DFT results

Compound & Symmetry & Case & Method & Remark & Calculated VBM–CBM gap [eV] & observed \\
\hline
wurtzite gallium phosphide & - & (11-20) facet, 5.8 Å film & DFT-PBEsol & - & 1.11 & GaP (P63mc): band gap = 2.19 eV (nanostructure, film, 10 K, photoluminescence excitation) \\
YInGa2O6 & R3, no. 146 & - & PBE+D2 & - & 2.48 & - \\
ordered MoS1.5Se0.5 & C2/m, no. 12 & - & LDA (VWN) & - & 0.73 & MoS1.5Se0.5 (alloy, P63/mmc): optical gap = 1.79 eV (1 layer, photoluminescence) \\
Sc10InGaN12 & C2/m & - & DFT (LDA) & - & 0.33 & - \\
W2MoTe2SSe3 & - & 2D sheet & DFT-HSE06 & - & 1.90 & - \\
LiSbTe2 & P-3m1 & (10-10) surface, 3.7 Å film & DFT-HSE06 & - & 0.00 & - \\
rock-salt sodium chloride & - & - & DFT-HSE06 & - & 6.46 & band gap = 8.75 eV (at an uncertain temperature) \\
Ge4Bi3SbTe10 & Pm, no. 6 & - & PBE0 & doubtful & 1.35 & - \\
BiSbTe3 & R3m, no. 160 & 2D sheet, 2 layers & PBE+D3 & - & 0.51 & - \\
PtCu2 & P2_1/m, no. 11 & (010) facet, 4.0 Å film & DFT-r2SCAN & - & 0.00 & - \\
Sn2Ge5C & Pm & - & AM05 & - & 0.00 & - \\
hexagonal diamond tin & P6_3/mmc, no. 194 & (0001) facet, 3.9 Å film, hydrogen-capped & DFT-PBE & - & 0.50 & bulk Sn (α (gray tin), Fd-3m): band gap = 0.0 eV (zero-gap) \\
zinc telluride (ZnTe) & P6_422, no. 181 & (10-10) facet, 6.2 Å film & HSE06@PBE & - & 1.55 & bulk ZnTe (cubic, F-43m): band gap = 2.28 eV (300 K, direct) \\
marcasite-type chromium diantimonide & - & (010) facet, 10.3 Å film & DFT-PBEsol & not the ground state & 0.00 & bulk CrSb2 (orthorhombic marcasite, Pnnm): band gap = 0.14 eV (electrical resistivity) \\
hafnium (Hf) & - & thin (10-10)-oriented layer, about 11 Å thick, with Sc for the outermost Hf & r2SCAN+rVV10 & - & 0.00 & - \\
LiCoAs & P4/nmm, no. 129 & (100) facet, 9.4 Å film & DFT-PBEsol & - & 0.00 & - \\
Ba2TiO4 & I4/mmm & (001) surface, 6.7 Å film & DFT-HSE06 & - & 3.18 & - \\
NbWS3Se & C2/m, no. 12 & 2D sheet, 2 layers & vdW-DF-C09 & - & 0.00 & - \\
face-centered cubic iridium & - & (001) facet, 13.4 Å film & DFT (LDA) & - & 0.00 & bulk Ir (fcc, Fm-3m): band gap = 0 eV (a metal, no gap) \\
In3PAsSb & P3m1, no. 156 & (11-20) facet, 8.7 Å film & DFT-PBEsol & - & 0.88 & - \\
ordered AlP0.5As0.5 & R3m, no. 160 & (11-20) facet, 5.9 Å film & HSE06@PBE & - & 0.96 & - \\
tetragonal PbTiO3 & P4mm & - & DFT-PBEsol & - & 1.65 & - \\
InGaAlAs3 & Imm2, no. 44 & (010) facet, 4.2 Å film & r2SCAN+D3(BJ) & - & 1.71 & - \\
zinc-blende Si0.5Ge0.5 & F-43m, no. 216 & (110) facet, 4.0 Å film, hydrogen-capped & DFT (LDA) & - & 2.06 & Si0.5Ge0.5 (alloy, amorphous): optical gap = 1.45 eV (film, hydrogenated a-Si,Ge:H, about 50 at.% Ge, glow discharge, Tauc plot) \\